Within PBEsol, the (001) surface of Cu2Al (space group I41/amd) (5.6 Å film) is found to have a work function of 4.4 eV.
Within HISS, a (110)-oriented surface of intermetallic Mn3Fe3Ni4 (space group P4/mmm, tetragonal) (6.9 Å film) (remark: doubtful) is found to have a work function of 4.1 eV.
A neutral titanium antisite on the aluminum site (site 1 of 7) in intermetallic Ti5Al11 (space group P4mm, tetragonal) (32-atom cell, Ti-rich) was studied in r2SCAN, where its formation energy equals -0.3 eV.
The (110) surface of PdAgZn2 (space group P4/mmm) (4.0 Å film) was studied in vdW-DF2, where its work function equals 4.3 eV.
TlCdCrCl6 (thallium cadmium chromium chloride) (space group P312, trigonal) was studied in MACE-MPA-0 (machine-learned potential), where its shear modulus (Hill average) equals 6.10 GPa, its Young's modulus (Hill average) equals 16.01 GPa, its elastic constant C11 equals 33.53 GPa, its elastic constant C12 equals 16.69 GPa, its elastic constant C13 equals 7.90 GPa and its elastic constant C33 equals 13.70 GPa.
A neutral P vacancy (site 4 of 4) in GaAl7N4P4 (space group Cm) (48-atom cell, from the pure elements) was studied in PET-OMat-S (machine-learned potential), where its formation energy equals 1.3 eV.
Within rev-vdW-DF2, a (110)-oriented surface of CsCl-type HfRu (18.1 Å film) is found to have a density of states within about 0.2 eV of the Fermi level of 0.451 states/eV per atom.
CsKMnCl4Br2 (space group I-4m2, tetragonal) was studied in HSE06, where its magnetic moment equals 0.3 μB/atom.
Within r2SCAN, Ga2Al2NP3 (space group P3m1, trigonal) is found to have an electron effective mass of 0.19 m_e.
A gold-for-zinc substitution in ordered Hg0.75Zn0.25S0.5Se0.5 (space group Cmm2, orthorhombic) (1 in 4) was studied in MACE-MPA-0 (machine-learned potential), where its substitution energy equals 1.6 eV.
Within r2SCAN-L, a tantalum-for-aluminum substitution (6-fold site) in intermetallic Pt2Al3 (space group P-3m1, trigonal) (1 in 18) is found to have a density of states within about 0.4 eV of the Fermi level of 0.239 states/eV per atom.
A tin-for-silicon substitution (site 3 of 3) in 5H-CaAlSi (1 in 20) was studied in r2SCAN, where its density of states within about 0.4 eV of the Fermi level equals 0.313 states/eV per atom.
Within HSEsol, a (010)-oriented surface of Sc4N2Se3 (space group C2/m, monoclinic) (3.7 Å film) is found to have a calculated smallest direct gap of 3.577 eV.
A neutral vacant indium site (site 2 of 2) in intermetallic Au12CuIn3 (space group Amm2, orthorhombic) (32-atom cell) was studied in HISS, where its density of states within about 0.4 eV of the Fermi level equals 0.248 states/eV per atom.
NiGaSi2O6 (space group R3, rhombohedral) was studied in BLYP, where its magnetic moment equals 0.1 μB/atom.
A neutral Y interstitial in YW4O12 (space group I4/mmm) (34-atom cell, from the pure elements) was studied in HSE06 (remark: doubtful: it includes the strain energy of another functional's geometry), where its formation energy equals -3.3 eV.
Within r2SCAN+rVV10, intermetallic Mg4Sc5Ni (space group P4/mmm, tetragonal) is found to have a magnetic moment of 0.0 μB/atom.
Within SCAN, KRbSn2O3 (space group R-3m) is found to have an electron effective mass of 0.31 m_e.
Within PBEsol, PtPS (space group P213, cubic) is found to have a bulk modulus of 152 GPa.
Within PBEsol, the (10-10) surface of MgPb3S2Se2 (space group R-3m) (5.9 Å film) is found to have a surface energy of 0.5 J/m2.
Within HSEsol, a (10-10)-oriented surface of SrAu6Si (strontium gold silicide) (space group R-3m, rhombohedral) (9.7 Å film) is found to have a calculated band gap of 0.0 eV.
Within PBEsol, the neutral rhodium self-interstitial in KNiRhCl6 (potassium nickel rhodium chloride) (space group P312, trigonal) (27-atom cell) is found to have a calculated widest gap near the Fermi level of 0.219 eV and a calculated gap between filled and empty levels of 0.219 eV.
Within SevenNet-0 (machine-learned potential), a (001)-oriented surface of intermetallic CaCo4In6 (space group I-42m, tetragonal) (9.5 Å film) is found to have a surface energy of 0.8 J/m2.
A (11-20)-oriented surface of ordered In0.5Ga0.5F3 (space group R-3, rhombohedral) (5.2 Å film) was studied in HISS, where its calculated smallest direct gap equals 7.286 eV.
Within HSE06, a (11-20)-oriented surface of GaAl2N2P (space group P3m1, trigonal) (8.3 Å film) is found to have an electron affinity of 3.8 eV.
GeI2 (space group P63mc) was studied in HSE06, where its calculated band gap equals 2.6 eV. Experiment gives GeI2 (P-3m1) a band gap of 2.59 eV (optical measurement).
A (10-10)-oriented surface of intermetallic Sr2Au3Al6 (space group P-62m, hexagonal) (13.7 Å film) was studied in r2SCAN, where its work function equals 3.2 eV.
Within CHGNet 0.3.0 (machine-learned potential), VSnO2 (vanadium tin oxide) (space group R-3m, rhombohedral) is found to have a volume of 14 Å³/atom.
Within r2SCAN, Ti3AgS6 (titanium silver sulfide) (space group R-3, rhombohedral) is found to have a formation energy of -1.4 eV/atom.
Ti3RhPt2 (space group P4/mmm) was studied in r2SCAN+SOC, where its density of states within about 0.4 eV of the Fermi level equals 1.011 states/eV per atom.
Within AM05, Sc3C2 (scandium carbide) (space group P-3m1, trigonal) is found to have a density of states within about 0.4 eV of the Fermi level of 0.452 states/eV per atom.
The (100) surface of Li2RaSiS4 (space group I-42m) (6.6 Å film) was studied in r2SCAN, where its ionization potential equals 6.0 eV.